rhombohedral CuAgSn6 in R-3 | DFT (PBEsol) | density ρ: 7.666 g/cc | mean distance to the closest neighbouring atom: 2.646 Å | cell length a: 6.559 Å | cell length c: 15.41 Å | average distance from the Ag site to its 6 nearest neighbors: 2.802 Å
NbMn3Ga2C2 in P3m1, spins alternating (11-20) planes | DFT (PBEsol) | density ρ: 7.528 g/cc | mean distance to the closest neighbouring atom: 2.129 Å
hexagonal V4C2AsSe in P-6m2 | DFT (r2SCAN) | density ρ: 6.618 g/cc | mean distance to the closest neighbouring atom: 2.190 Å | cell length a: 3.143 Å | cell length c: 11.20 Å | average distance from the V site to its 3 nearest neighbors: 2.070 Å
monoclinic PbH3BCl5NSi in P21/m | r2SCAN+D3(BJ) | density ρ: 2.851 g/cc | mean distance to the closest neighbouring atom: 1.760 Å | cell length a: 7.738 Å | unit-cell parameter b: 6.990 Å | cell length c: 9.488 Å | cell angle beta (conventional cell): 91.35 °
1T-PdS2 in P-3m1 | r2SCAN+D3(BJ) | density ρ: 5.445 g/cc | mean distance to the closest neighbouring atom: 2.392 Å | cell length a: 3.555 Å | cell length c: 4.751 Å | average distance from the Pd site to its 6 nearest neighbors: 2.392 Å; vs experimental value: PdS2 (phase not stated): density 4.92 g/cm³ (phase prepared at 63 kbar, 1450 C, pycnometry)
TaCrIrNi in Pmmm | DFT (PBEsol) | density ρ: 15.19 g/cc | mean distance to the closest neighbouring atom: 2.634 Å | cell length a: 3.679 Å | unit-cell parameter b: 3.771 Å | cell length c: 3.812 Å | average distance from the Cr site to its 12 nearest neighbors: 2.655 Å
rhombohedral Sr2LiO2I in R-3m | DFT (PBEsol) | density ρ: 4.081 g/cc | mean distance to the closest neighbouring atom: 2.267 Å | cell length a: 3.964 Å | cell length c: 30.60 Å | average distance from the Li site to its 2 nearest neighbors: 1.785 Å
cubic CaInF6 in Fm-3m, under biaxial strain of +3% in the (001) plane | DFT (r2SCAN) | density ρ: 2.627 g/cc | mean distance to the closest neighbouring atom: 2.108 Å | distance from calcium to the closest atom in its first coordination shell: 2.229 Å | distance from Ca to its farthest first-shell neighbor: 2.338 Å | strain perpendicular to the (001) plane: -0.737 %
monoclinic HfSn2NbS8 in C2/m | DFT (r2SCAN) | density ρ: 4.531 g/cc | mean distance to the closest neighbouring atom: 2.518 Å | cell length a: 12.73 Å | unit-cell parameter b: 7.393 Å | cell length c: 7.185 Å | cell angle beta (conventional cell): 123.9 °
triclinic Ca2Pb2SbPAs2 in P1 | DFT (r2SCAN) | density ρ: 5.274 g/cc | mean distance to the closest neighbouring atom: 2.761 Å | cell length a: 6.981 Å | unit-cell parameter b: 7.214 Å | cell length c: 9.968 Å | average distance from the Ca site to its 4 nearest neighbors: 3.010 Å
monoclinic CoMn2Ni6 in C2/m | DFT (PBEsol) | density ρ: 9.005 g/cc | mean distance to the closest neighbouring atom: 2.440 Å | cell length a: 10.60 Å | unit-cell parameter b: 3.446 Å | cell length c: 5.554 Å | cell angle beta (conventional cell): 108.7 °
rhombohedral Pb2SnHg2Se5 in R3m | DFT (r2SCAN) | density ρ: 8.305 g/cc | mean distance to the closest neighbouring atom: 2.954 Å | cell length a: 4.233 Å | cell length c: 51.39 Å | average distance from the Se site to its 6 nearest neighbors: 2.986 Å
tetragonal LiPbTeF in P4/nmm | DFT (PBEsol) | density ρ: 7.008 g/cc | mean distance to the closest neighbouring atom: 2.653 Å | cell length a: 4.243 Å | cell length c: 9.495 Å | average distance from the Li site to its 8 nearest neighbors: 2.877 Å
orthorhombic InB7N8 in Imm2 | r2SCAN+D3(BJ) | density ρ: 3.063 g/cc | mean distance to the closest neighbouring atom: 1.498 Å | cell length a: 2.612 Å | unit-cell parameter b: 26.62 Å | cell length c: 4.718 Å | average distance from the In site to its 3 nearest neighbors: 1.779 Å
monoclinic BeZnSe2 in Cm | hybrid DFT (HSE06) | density ρ: 4.815 g/cc | mean distance to the closest neighbouring atom: 2.287 Å
rhombohedral VMoCl6 in R-3 | hybrid DFT (HSE06) | density ρ: 3.352 g/cc | mean distance to the closest neighbouring atom: 2.402 Å | cell length a: 6.120 Å | cell length c: 16.48 Å | average distance from the Cl site to its 2 nearest neighbors: 2.423 Å
monoclinic Y2ScGaN4 in C2 | hybrid DFT (HSE06) | density ρ: 5.704 g/cc | mean distance to the closest neighbouring atom: 2.211 Å | cell length a: 6.627 Å | unit-cell parameter b: 13.12 Å | cell length c: 5.715 Å | cell angle beta (conventional cell): 125.2 °
tetragonal ErPS4 in I41/amd | DFT (PBEsol) | density ρ: 3.983 g/cc | mean distance to the closest neighbouring atom: 2.166 Å | cell length a: 8.739 Å | cell length c: 7.128 Å | mean first-shell distance ⟨R⟩ for the S site: 2.054 Å
monoclinic TaV3Co4Si4 in Pm | DFT (r2SCAN) | density ρ: 7.792 g/cc | mean distance to the closest neighbouring atom: 2.328 Å | cell length a: 6.004 Å | unit-cell parameter b: 3.547 Å | cell length c: 6.824 Å | cell angle beta (conventional cell): 90.34 °
tetragonal Pb4HgS3Se2 in I4mm | DFT (r2SCAN) | density ρ: 7.965 g/cc | mean distance to the closest neighbouring atom: 2.869 Å | cell length a: 4.241 Å | cell length c: 29.76 Å | average distance from the Hg site to its 6 nearest neighbors: 2.939 Å
cubic Li3Ge in Fm-3m | DFT (PBEsol) | density ρ: 2.656 g/cc
SmSeF in P4/nmm | DFT (PBEsol) | density ρ: 7.441 g/cc | mean distance to the closest neighbouring atom: 2.651 Å | cell length a: 3.946 Å | cell length c: 7.117 Å | average distance from the Se site to its 13 nearest neighbors: 3.202 Å; vs experimental value: a = 3.97 Å (powder XRD)
orthorhombic Hf2Co2SiGe3 in Amm2 | DFT (r2SCAN) | density ρ: 9.778 g/cc | mean distance to the closest neighbouring atom: 2.375 Å | cell length a: 4.086 Å | unit-cell parameter b: 3.796 Å | cell length c: 15.79 Å | average distance from the Co site to its 5 nearest neighbors: 2.273 Å
orthorhombic LaInHgTe3 in Cmcm | hybrid DFT (HSE06) | density ρ: 6.629 g/cc | mean distance to the closest neighbouring atom: 3.017 Å | cell length a: 4.564 Å | unit-cell parameter b: 15.35 Å | cell length c: 11.97 Å | average distance from the Hg site to its 4 nearest neighbors: 2.862 Å